Computed values

We ran HSE06 on MnGa2S4 (space group I-4) (-3% biaxial strain in the (001) plane) and found that its a is 5.346 Å, its c-axis lattice parameter is 10.61 Å, its density is 3.534 g cm⁻³, its nearest-neighbor distance averaged over all atoms is 2.303 Å, its shortest bond length from Ga to its first coordination sphere is 2.283 Å and its largest Ga–ligand distance in the first coordination shell is 2.285 Å. When unstrained MnGa2S4 (I-4) is measured, a = 5.46 Å (single crystal, X-ray diffraction). When unstrained MnGa2S4 (α, C2/c) is measured, the density is 3.6 g/cm³ (X-ray density). When BeZnSe2 (space group No. 115) (uniaxial strain ε = +2% along [001]) is calculated with r²SCAN, the a is 3.790 Å, the c-axis lattice parameter is 5.575 Å, the density is 4.817 g cm⁻³, the nearest-neighbor distance averaged over all atoms is 2.314 Å, the shortest bond length from Zn to its first coordination sphere is 2.437 Å and the largest Zn–ligand distance in the first coordination shell is 2.437 Å.